{"formula": "La3Pt3As4", "sg": "#220", "xc": "r2SCAN meta-GGA", "mass density [g/cm3]": 9.563, "average nearest-neighbour interatomic distance [Å]": 2.772, "length of lattice vector a [Å]": 9.669, "mean distance d_avg of the 3 nearest atoms from the As site [Å]": 2.691}
{"formula": "Sn2SSe2Te", "sg": "#156", "xc": "PBE+D3(BJ)", "formation energy [eV per atom]": -0.2}
{"formula": "NaCsGeH6", "sg": "F-43m", "xc": "HSE06@PBE", "theoretical E_g^dir [eV]": 2.087}
{"formula": "PdPBr", "sg": "#19", "case": "-0.5% isotropic strain within the (100) plane", "xc": "GGA-PBEsol", "theoretical bandgap [eV]": 0.2}
{"formula": "CdZnNCl", "sg": "#156", "xc": "PET-OMat-S+D3(BJ) (machine-learned potential)", "formation energy [eV per atom]": -0.2}
{"formula": "Na2LaYO4", "sg": "#12", "case": "-2% uniaxial strain parallel to [100]", "xc": "HSE06@PBE", "theoretical E_g^dir [eV]": 5.779}
{"formula": "Al2AsSb", "sg": "#160", "case": "+3% uniaxial strain parallel to [11-20]", "xc": "GW (G0W0@PBE)", "theoretical E_g^dir [eV]": 0.901}
{"formula": "InPS2Te2", "sg": "#5", "xc": "PET-OMAD-S+D3(BJ) (machine-learned potential)", "remark": "doubtful: it relaxed to a cell whose proportions differ from the given one's by over 8%; without LO-TO splitting", "highest-frequency Γ mode without LO–TO splitting [cm⁻¹]": 489}
{"formula": "Fe3Sn", "sg": "#194", "case": "ferromagnetic order", "xc": "GGA-PBEsol", "D(E) averaged from about 0.2 eV below to about 0.2 eV above E_F [states/eV per atom]": 0.646, "spin polarization around the Fermi energy [%]": -8.30, "largest single-site spin moment (m_max) [Bohr magnetons]": 2.212, "experiment": "Fe3Sn (D0_19, P63/mmc): ordered moment 2.27 μB (for Fe, 77 K)"}
{"formula": "Ba3Ti2SnO9", "sg": "Cmmm", "case": "+3.38% shear strain between [010] and [100]", "xc": "rigid-ion Morse (force field)", "strain energy [meV per atom]": 2.673, "shearing stress [GPa]": 1.924}
{"formula": "InAlN2", "sg": "#141", "xc": "revPBE", "remark": "doubtful: it includes the strain energy of another functional's geometry", "formation energy [eV per atom]": -0.1}
{"formula": "EuAl2Si2", "sg": "#164", "xc": "PET-OMat-S (machine-learned potential)", "formation energy [eV per atom]": -0.4}
{"formula": "Ta6AlSiC4", "sg": "#187", "xc": "MACE-MPA-0 (machine-learned potential)", "stiffness matrix element C44 [GPa]": 170.6}
{"formula": "Pb2FeTaO6", "sg": "#123", "case": "shear strain of +5.4% between the [110] and [001] directions", "xc": "HSE06 hybrid DFT", "remark": "not the ground state", "largest single-site spin moment (m_max) [Bohr magnetons]": 4.256, "experiment": "unstrained Pb2FeTaO6 (alloy, R3m): ordered moment 3.08 μB (for Fe, 10 K, neutron powder diffraction)"}
{"formula": "ZrNb2CN2", "sg": "#139", "xc": "revTPSS", "D(E) averaged from about 0.2 eV below to about 0.2 eV above E_F [states/eV per atom]": 0.396}
{"formula": "Fe3Si", "sg": "Fm-3m", "xc": "GGA-PBE", "magnetization M [μB per atom]": 1.3, "experiment": "saturation moment per atom 1.2 μB (saturation magnetization)"}